Computed values

According to DFT (LDA), CaIrCu (Imma, orthorhombic) (compare: mixture) has a DFT-LDA atomic volume of 16.14 Å3/atom, an energy of formation ΔE_f (DFT-LDA) of -0.355 eV/atom and a largest magnetic moment on any atom from DFT-LDA of 0.00 μB.
According to DFT (LDA), In32P31N (P-43m, cubic) (compare: mixture) has a DFT-LDA atomic volume of 24.36 Å3/atom and an energy of formation ΔE_f (DFT-LDA) of -0.200 eV/atom.
According to DFT (LDA), Pa4Al3 (P6/mmm, hexagonal) (compare: mixture) has a DFT-LDA atomic volume of 20.79 Å3/atom and an energy of formation ΔE_f (DFT-LDA) of -0.143 eV/atom.
According to DFT (LDA), Ni3Ga7 (Im-3m, cubic) (compare: structure) has a DFT-LDA atomic volume of 14.02 Å3/atom and an energy of formation ΔE_f (DFT-LDA) of -0.374 eV/atom.
At the DFT (LDA) level, La3Sn (Pm-3m, cubic) (compare: elements) shows a DFT-LDA atomic volume of 29.25 Å3/atom, an energy of formation ΔE_f (DFT-LDA) of -0.532 eV/atom and a largest magnetic moment on any atom from DFT-LDA of 0.00 μB. When it is measured, the volume is 33.65 Å³/atom (diffraction).
At the DFT (LDA) level, Mo2BC (Cmcm) (compare: mixture) shows a DFT-LDA atomic volume of 10.01 Å3/atom and an energy of formation ΔE_f (DFT-LDA) of -0.343 eV/atom.
At the DFT (LDA) level, La3SiN (Pnma) (compare: mixture) shows a DFT-LDA atomic volume of 23.60 Å3/atom, an energy of formation ΔE_f (DFT-LDA) of -0.947 eV/atom and a largest magnetic moment on any atom from DFT-LDA of 0.00 μB.
At the DFT (LDA) level, L21 CeCu2In (compare: mixture) shows a DFT-LDA atomic volume of 17.67 Å3/atom, an energy of formation ΔE_f (DFT-LDA) of -0.207 eV/atom and a largest magnetic moment on any atom from DFT-LDA of 0.00 μB. Experiment gives it a volume of 19.57 Å³/atom (diffraction).
According to DFT (LDA), ZrNi4As2 (P42/mnm) (compare: elements) has a DFT-LDA atomic volume of 12.60 Å3/atom, an energy of formation ΔE_f (DFT-LDA) of -0.635 eV/atom and a largest magnetic moment on any atom from DFT-LDA of 0.00 μB.